Computed values

With r²SCAN, we obtain for Cu2InBS4 (I-4, No. 82) an absolute value of eQV_zz/h at the boron nucleus of 0.010 MHz, a frequency of the uppermost B NQR line of 0.005 MHz, a zz component of the S electric-field-gradient tensor in its principal axis system of 9.20 ×10²¹ V/m², an asymmetry parameter of the electric field gradient at S of 0.76, an absolute value of eQV_zz/h at the sulfur nucleus of 15.4 MHz and a frequency of the uppermost S NQR line of 8.43 MHz. Calculations on Ba(N3)Cl (P21/m, No. 11) with r²SCAN yield an electron band mass of 1.00 mₑ. With r²SCAN, we obtain for Nb3SiN (Cmcm, No. 63) a mean atoms-in-molecules (AIM) basin volume for Nb of 14.2 Å3, a mean atoms-in-molecules (AIM) basin volume for Si of 17.7 Å3 and a mean atoms-in-molecules (AIM) basin volume for N of 10.2 Å3. Calculations on MgPd2In2 (P-3m1) with r²SCAN yield a zz component of the Mg electric-field-gradient tensor in its principal axis system of 2.42 ×10²¹ V/m², an asymmetry parameter of the electric field gradient at Mg of 0.00, an absolute value of eQV_zz/h at the magnesium nucleus of 11.6 MHz, a frequency of the uppermost Mg NQR line of 3.49 MHz, a zz component of the Pd electric-field-gradient tensor in its principal axis system of -2.63 ×10²¹ V/m² and an asymmetry parameter of the electric field gradient at Pd of 0.00. Calculations on InCrO3 (Pnma) with r2SCAN+U yield a Néel temperature of 62 K, a T_MF of 83 K, a paramagnetic Curie–Weiss temperature of -49 K, a magnon band width of 18 meV and a maximum magnon velocity v_max of 5.0 km/s. Measurements on InCrO3 (Pnma) find a Néel temperature of 93 K (from susceptibility and heat capacity). Calculations on thortveitite-type Cr2P2O7 with r2SCAN+U yield a mean atoms-in-molecules (AIM) basin volume for Cr of 11.6 Å3, a mean atoms-in-molecules (AIM) basin volume for P of 2.7 Å3 and a mean atoms-in-molecules (AIM) basin volume for O of 14.4 Å3. With r²SCAN, we obtain for SrNi2P2 (strontium nickel phosphide) (I4/mmm, No. 139) a stiffness matrix element C11 of 189 GPa, a stiffness matrix element C12 of 27.5 GPa, a stiffness matrix element C13 of 59.8 GPa, a stiffness matrix element C33 of 88.8 GPa, a stiffness matrix element C44 of 46.3 GPa and a stiffness matrix element C66 of 34.7 GPa. Calculations on ZrCu2P2 (P-3m1) with r²SCAN yield a stiffness matrix element C11 of 253 GPa, a stiffness matrix element C12 of 83.7 GPa, a stiffness matrix element C13 of 82.6 GPa, a stiffness matrix element C33 of 237 GPa, a stiffness matrix element C44 of 51.9 GPa and a stiffness matrix element C14 of 16.2 GPa. Calculations on BaHfWN4 (barium hafnium tungsten nitride) (P21/m, No. 11) with HSE06 yield a theoretical minimum direct energy gap of 3.05 eV, a theoretical SOC-corrected band gap of 3.04 eV and a theoretical minimum vertical band gap in the presence of SOC of 3.05 eV. With r²SCAN, we obtain for SrLa2TiN4 (Cmcm) a K_0 of 101 GPa. Calculations on Tl3BiPu2S6 (thallium bismuth plutonium sulfide) (C2/m, No. 12) with r2SCAN+rVV10 yield a magnitude of the Pu spin magnetic moment with spin-orbit coupling of 4.53 μB. With r2SCAN+rVV10, we obtain for RbMgIn2Cl5 (rubidium magnesium indium chloride) (Immm, No. 71) a formation energy from the elements of -1.67 eV atom⁻¹. Calculations on BaAgScSe3 (barium silver scandium selenide) (Pnma, No. 62) with r2SCAN+rVV10 yield an average net Bader charge per Ag atom of 0.16 e, an average net Bader charge per Ba atom of 1.44 e, an average net Bader charge per Sc atom of 1.81 e and an average net Bader charge per Se atom of -1.14 e. With r2SCAN+rVV10, we obtain for CsRbTl2Br8 (cesium rubidium thallium bromide) (I-4, No. 82) a zz component of the Cs electric-field-gradient tensor in its principal axis system of 0.33 ×10²¹ V/m², an asymmetry parameter of the electric field gradient at Cs of 0.00, an absolute value of eQV_zz/h at the cesium nucleus of 0.027 MHz, a frequency of the uppermost Cs NQR line of 0.006 MHz, a zz component of the Rb electric-field-gradient tensor in its principal axis system of 0.44 ×10²¹ V/m² and an asymmetry parameter of the electric field gradient at Rb of 0.00. With r²SCAN, we obtain for intermetallic Sc2ZrPt9 (P4/mmm, No. 123) a mean interband ε″ (800–2500 nm) of 19. Calculations on Zr5Co2Pt (I4/mcm) with r²SCAN yield an ε″ (interband, 0.5 eV) of 112, an ε″ (interband, 0.75 eV) of 62, an ε″ (interband, 1 eV) of 49, an ε″ (interband, 1.25 eV) of 40, an ε″ (interband, 1.5 eV) of 31 and an ε″ (interband, 2 eV) of 22.